Calculated properties

Formula	Space group	Case	Method	Remark	Result	measured
Mg$_{2}$CdZnO$_{4}$	P3m1	-	DFT (PBEsol)	doubtful	orientationally averaged electronic relative permittivity ε$_{r}$,∞ 4.335	-
SiO$_{2}$	Cc	-	HSE06@PBE	-	computed minimum direct band gap 7.423 eV	SiO2 (P42/mnm): optical gap = 8.75 eV (single crystal, 290 K, optical absorption threshold)
LiRuIn2	Fm-3m	+4.5% biaxial strain in the (110) plane	DFT (PBEsol)	without LO-TO splitting	maximum zone-center phonon frequency (no LO-TO splitting) 371 cm-1	-
Mn$_{3}$AuZn$_{4}$	Cmmm	-	WC	-	magnetic moment 1.1 Bohr magnetons per atom	-
TiTaNbN$_{3}$	Imm2	under biaxial strain of +3.6% in the (010) plane	DFT (PBEsol)	-	volume 11 A^3/atom	-
Au$_{10}$InBi	C2	under biaxial strain of -0.5% in the (100) plane	PET-OMat-S (machine-learned potential)	-	total energy per atom referenced to zero strain 0.239 meV atom⁻¹; avg. in-plane stress (+ = tension) -0.384 GPa	-
Sn4Si4C5Ge3	P3m1	+1.2% biaxial strain in the (0001) plane	DFT-LDA	-	average DOS within approximately ±0.4 eV of the Fermi level 0.156 states/eV per atom	-
ZrTiSn$_{2}$Se$_{8}$	-	2D slab	HSE06 hybrid DFT	-	computed minimum direct band gap 1.158 eV	-
ZrSi5C2Ge4	Cm	-	r2SCAN meta-GGA	-	⟨d$_{NN}$⟩ (Zr site, 3-fold coordination) 2.221 angstrom	-
Li$_{2}$CrMn$_{2}$O$_{7}$	P$\bar{1}$	-	r2SCAN meta-GGA	-	magnetic moment 0.7 Bohr magnetons per atom	-
Cs$_{2}$Sr$_{2}$Cl$_{3}$Br$_{3}$	P$\bar{4}$m2	-	DFT (PBEsol)	-	formation energy from the elements -2.2 eV/atom	-
ZrMn4Al8	I4/mmm	at 8 GPa	r2SCAN meta-GGA	-	average DOS within approximately ±0.4 eV of the Fermi level 0.491 states/eV per atom	-
NaMnAs	P4/nmm	-1.2% biaxial strain in the (110) plane	DFT-LDA	doubtful: the gap is so narrow that the bands may be inverted	hole eff. mass (directional harmonic avg.) 0.377 m₀	-
CrAsS$_{4}$	-	2D slab, +1.5% in-plane biaxial strain	SCAN	not the ground state	electron affinity (EA) 5.6 eV	-
Ge$_{5}$C$_{7}$	Cm	-	PET-MAD-S 1.6 (machine-learned potential)	-	formation energy from the elements 0.9 eV/atom	-
Pd	Fm-3m	-	DFT (PBE)	-	volume 15 A^3/atom	volume = 14.75 Å³/atom (diffraction)
HfSi$_{5}$C$_{6}$	P3m1	-	MACE-MPA-0 (machine-learned potential)	without LO-TO splitting	maximum zone-center phonon frequency (no LO-TO splitting) 840 cm-1	-
GeSi$_{3}$	R3m	under biaxial strain of +1% in the (0001) plane	GW (G₀W₀@PBE)	-	computed band gap 1.0 eV	-
Sr$_{2}$HfTiO$_{6}$	Pmm2	-	MACE-MPA-0 (machine-learned potential)	-	volume 13 A^3/atom	-
Hf2Ti7	Amm2	-	WC	-	average DOS within approximately ±0.2 eV of the Fermi level 0.918 states/eV per atom	-
Ca$_{2}$CoO$_{2}$Cl$_{2}$	I4/mmm	-	MACE-MPA-0 (machine-learned potential)	-	bulk modulus K 55 GPa	-
Hg5MnSe2Te4	Cm	-	revTPSS	-	average DOS within approximately ±0.4 eV of the Fermi level 0.040 states/eV per atom; DOS spin polarization near E$_{F}$ 33.83 %; largest atomic spin magnetic moment 4.277 μB	-
B-Ta$_{2}$O$_{5}$	C2/c	under 4 GPa	DFT (PBEsol)	-	electron effective mass 1.50 m₀	-
Hg$_{3}$S$_{2}$Se	Imm2	-	PET-OMat-S (machine-learned potential)	without LO-TO splitting	maximum zone-center phonon frequency (no LO-TO splitting) 251 cm-1	-
EuCuP	P6$_{3}$/mmc	-	DFT-LDA	-	volume 18 A^3/atom	-
ThTiB$_{4}$	Cmmm	-	PET-MAD-S 1.6 (machine-learned potential)	-	formation energy from the elements -0.8 eV/atom	-
SrSbP	P4/nmm	+2.4% biaxial strain in the (001) plane	r2SCAN meta-GGA	-	lattice strain perpendicular to the (001) planes -0.435 %	-
rock-salt TaC	Fm-3m	-2% biaxial strain in the (001) plane	PET-OMat-S (machine-learned potential)	-	volume 11 A^3/atom	unstrained TaC (Fm-3m): volume = 11.04 Å³/atom (diffraction)
Ag$_{2}$CuSn	Pmm2	-	r²SCAN+D3(BJ)	-	average DOS within approximately ±0.2 eV of the Fermi level 0.260 states/eV per atom	-
rock-salt ZrN	-	-	r2SCAN meta-GGA	-	volume 12 A^3/atom	volume = 11.99 Å³/atom (diffraction)
Y2Ge2O5	P-3m1	-	rev-vdW-DF2	-	computed minimum direct band gap 0.924 eV	-
TaNbAs$_{2}$	Imm2	under biaxial strain of +0.8% in the (100) plane	LAK	-	volume 18 A^3/atom	-